orthorhombic Eu4 S1 Se2 Te1 [Cmmm, no. 65] by r2SCAN+SOC => total magnetic moment per atom 3.48 μB per atom
rhombohedral Br6 Cr1 Mg1 [R-3, no. 148] by PBEsol+SOC => total magnetic moment per atom 0.26 μB per atom
cubic Ag1 Rh1 [Pm-3m, no. 221] by r2SCAN => total magnetic moment per atom 0.55 μB per atom
Hg2CuTi-type Ti2CoSi, at the lattice parameters of Ti2CoGa by TASK => total magnetic moment per atom 0.75 μB per atom
trigonal Bi2 Li3 Tb1 [P-3m1, no. 164] by HSE06 => total magnetic moment per atom 1.00 μB per atom
L21 MnCo2Si, biaxially strained by -1% in the (001) plane by LAK => total magnetic moment per atom 1.25 μB per atom; vs expt.: unstrained MnCo2Si (Fm-3m): saturation moment per atom = 1.225 μB
Ni2CoGa [F-43m] by PBEsol => total magnetic moment per atom 0.42 μB per atom
monoclinic Cd1 Hg1 Mg1 Mn1 O4 [Cm, no. 8], at the lattice parameters of MgCdHgZnO4 by HSE06 => total magnetic moment per atom 0.62 μB per atom